Calculated properties

At the RPBE level, ScFe2Si2 in I4/mmm (compare: elements) shows a GGA-RPBE atomic volume of 14.29 Å3/atom, a RPBE formation energy of -0.572 eV per atom and a maximum local magnetic moment (RPBE) of 0.89 μ_B. Measurements on ScFe2Si2 (Pbcm) find a volume of 13.44 Å³/atom (diffraction).

At the RPBE level, BaSrTh2O6 in P21/m (compare: mixture) shows a GGA-RPBE atomic volume of 18.34 Å3/atom and a RPBE formation energy of -3.201 eV per atom.

According to RPBE, ZnAl2Se4 in Amm2 (compare: structure) has a GGA-RPBE atomic volume of 25.87 Å3/atom and a RPBE formation energy of -0.754 eV per atom. Experiment gives ZnAl2Se4 (I-4) a volume of 23.58 Å³/atom (diffraction).

According to RPBE, Ba₂NdBiO₆ in #14 (compare: mixture) (remark: 4f levels left out) has a GGA-RPBE atomic volume of 17.63 Å3/atom and a RPBE formation energy of -2.174 eV per atom.

According to RPBE, YPd₂Bi in #225 (compare: mixture) has a GGA-RPBE atomic volume of 21.59 Å3/atom and a RPBE formation energy of -0.727 eV per atom.

According to RPBE, GdMgPd₂ in #225 (compare: mixture) has a GGA-RPBE atomic volume of 20.41 Å3/atom, a RPBE formation energy of -0.749 eV per atom and a maximum local magnetic moment (RPBE) of 6.97 μ_B.

According to RPBE, ThNiSn in #216 (compare: elements) has a GGA-RPBE atomic volume of 24.33 Å3/atom and a RPBE formation energy of -0.672 eV per atom. When it is measured, the volume is 23.35 Å³/atom (diffraction).

According to RPBE, delafossite cuprous ferrite (compare: mixture) has a GGA-RPBE atomic volume of 12.06 Å3/atom, a RPBE formation energy of -0.813 eV per atom and a maximum local magnetic moment (RPBE) of 3.72 μ_B. Experimentally, it has a volume of 11.41 Å³/atom (diffraction) and a formation enthalpy of -127.3 kcal/mol (single crystal, 298 K).

At the RPBE level, perovskite SrPdH₃ (compare: elements) shows a GGA-RPBE atomic volume of 11.73 Å3/atom and a RPBE formation energy of -0.417 eV per atom.

At the RPBE level, SrCd₂Si₂ in #139 (compare: mixture) shows a GGA-RPBE atomic volume of 23.85 Å3/atom and a RPBE formation energy of -0.176 eV per atom.

According to RPBE, Cs₂Li₄Mo₃O₁₂ in #1 (compare: elements) has a GGA-RPBE atomic volume of 20.86 Å3/atom and a RPBE formation energy of -2.108 eV per atom.

According to RPBE, MgBe3SiC3 in P21/m (compare: mixture) has a GGA-RPBE atomic volume of 8.76 Å3/atom and a RPBE formation energy of -0.077 eV per atom.

At the RPBE level, RbCN in #44 (compare: mixture) shows a GGA-RPBE atomic volume of 30.15 Å3/atom and a RPBE formation energy of -0.283 eV per atom. Experiment gives RbCN (Fm-3m) a formation enthalpy of -117 kJ/mol (298.15 K).

According to RPBE, tungsten digermanide in #139 (compare: elements) has a GGA-RPBE atomic volume of 15.69 Å3/atom and a RPBE formation energy of 0.117 eV per atom.

According to RPBE, Ra₃AsI₃ in #47 (compare: mixture) has a GGA-RPBE atomic volume of 54.83 Å3/atom and a RPBE formation energy of -1.518 eV per atom.

According to RPBE, cubic potassium hexahydridosilicate in #225 (compare: mixture) has a GGA-RPBE atomic volume of 14.88 Å3/atom and a RPBE formation energy of -0.118 eV per atom.